Calculated properties

According to hybrid DFT (HSE06), AlSi2Te6Tl [P1, #1] has a computed band gap of 2.0 eV. According to DFT (PBE), NaS2Sc [R-3m, #166] has a density of 2.69 g/cm³ and a cohesive energy of 4.59 eV/atom. According to r2SCAN+rVV10, NS2Ta2 [P-3m1, #164] has an energy of formation of -1.2 eV/atom. At the r2SCAN+U+rVV10 level, Br9Cs3Ti2 [P63/mmc, #194] shows a net moment of 0.0 μB/atom. According to r2SCAN+U, Cs3NiO6 [P1, #1] has a volume of 23 Å³/atom. According to DFT (r2SCAN), Cu2F11K7 [Amm2, #38] has a largest atomic moment of 0.72 μB, a magnetisation of 0.00 T and a lead of parallel spins over the best other order of -45 meV per magnetic atom. Experiment gives LiCoO2 (layered rhombohedral, R-3m) a density of 5.05 g/cm³. At the DFT (r2SCAN) level, LiCoO2 [Pmmn] shows a density of 5.09 g/cm³, an energy above competing phases of 85 meV/atom and a cohesive energy of 4.66 eV/atom. According to r2SCAN+rVV10, Ag2O13S4 [P1, #1] has a computed band gap of 3.3 eV. According to DFT (r2SCAN), Cu2Mg(PO4)2 [P1] has a net moment of 0.0 μB/atom. At the DFT (r2SCAN) level, Br6CdTh [P-31c, #163] shows an energy of formation of -1.6 eV/atom. In experiments on Mg2Si (Fm-3m), the band gap is 0.77 eV (extrapolated to 0 K). According to hybrid DFT (HSE06), Mg2Si [Pnma] has a computed band gap of 0.0 eV. At the r2SCAN+D4 level, AlTeI7 [P-1] shows a density of 4.47 g/cm³ and an energy above competing phases of -6 meV/atom. At the DFT (r2SCAN) level, U2Ni2Sn [P4/mbm] shows a net moment of 0.0 μB/atom. As measured, P (phase not stated) has a density of 1.83 g/cm³ (293 K). As measured, P (white (P4 molecular), I-43m) has a cohesive energy of 316.5 kJ/mol (standard enthalpy of atomization). At the r2SCAN+rVV10 level, elemental phosphorus [I41/amd, #141] shows a density of 3.45 g/cm³, an energy above competing phases of 470 meV/atom, a cohesive energy of 3.08 eV/atom and a states at Fermi level of 0.35 per eV per atom. At the spin-polarised G₀W₀@HSE06 (with PBE+U's spin-orbit coupling added) level, cobalt difluoride [P42/mnm, #136] (start: HSE06) shows a band gap by G0W0 from HSE06 with spin-orbit coupling of 6.99 eV, a splitting of the conduction edge between the spins by G0W0 from HSE06 with spin-orbit coupling of 0.00 eV and a margin from the conduction edge up to the lowest empty d level by G0W0 from HSE06 with spin-orbit coupling of 0.82 eV. At the r2SCAN0 level, Ba2CaF6 [I4/mmm] shows an energy of formation of -4.2 eV/atom. According to hybrid DFT (HSE06), MgP2Sr2 [P21/c, #14] has a computed least direct gap of 2.42 eV. At the DFT (r2SCAN) level, calcium magnesium tungstate [R3, #146] shows a net moment of 0.0 μB/atom. According to r2SCAN+rVV10, F6H6MnO2 [P321, #150] has an energy of formation of -1.8 eV/atom. According to DFT (PBE), PdRhSc2 [Fm-3m, #225] has a net moment of 0.0 μB/atom. As measured, ZrO2 (monoclinic, P21/c) has a density of 5.82 g/cm³ and a cohesive energy of 7.562 eV per atom (0 K). According to DFT (r2SCAN), polar orthorhombic zirconium oxide has a density of 5.99 g/cm³, an energy above competing phases of 17 meV/atom and a cohesive energy of 7.52 eV/atom. At the r2SCAN+rVV10 level, CoMn3Si [P213, #198] shows a density of 6.84 g/cm³, a cohesive energy of 4.34 eV/atom and a states at Fermi level of 0.50 per eV per atom. At the r2SCAN+rVV10 level, Cs3Au2N3 [P-3m1] shows a volume of 30 Å³/atom. When LiMn2O4 (Fd-3m) is measured, the volume is 10.01 Å³/atom (295 K, diffraction). At the r2SCAN+U+rVV10 level, lithium manganese(III,IV) oxide [Imma, #74] shows a volume of 10 Å³/atom. At the DFT (PBE) level, Cl2Gd2HN [Pccm, #49] shows a density of 6.11 g/cm³, an energy above competing phases of 10 meV/atom and a cohesive energy of 4.69 eV/atom. According to DFT (r2SCAN), BeWN2 [R3m] has a net moment of 0.0 μB/atom. In the lab, EuO (Fm-3m) shows an ordered moment of 6.9 μB (rock salt, for Eu) and a saturation magnetisation of 2.4 T (NaCl type, approximate). According to hybrid DFT (HSE06), rock-salt europous oxide has a largest atomic moment of 6.78 μB, a magnetisation of 2.43 T and a lead of parallel spins over the best other order of 13 meV per magnetic atom. According to DFT (r2SCAN), AuGePd4Sc [P4/mmm, #123] has a density of 10.77 g/cm³, a cohesive energy of 4.67 eV/atom and a states at Fermi level of 0.19 per eV per atom. At the r2SCAN+rVV10 level, BeCMg [P4/nmm, #129] shows a density of 2.55 g/cm³ and a cohesive energy of 4.24 eV/atom. At the DFT (PBE) level, BaCl6Hf [Fddd, #70] shows a volume of 36 Å³/atom. According to DFT (PBE), B4O9Sb2 [P1, #1] has a density of 1.46 g/cm³, an energy above competing phases of 25 meV/atom and a cohesive energy of 5.91 eV/atom. At the DFT (PBE) level, Cs4ZrSe4 [P-421c] (no spin) shows a volume of 45 Å³/atom.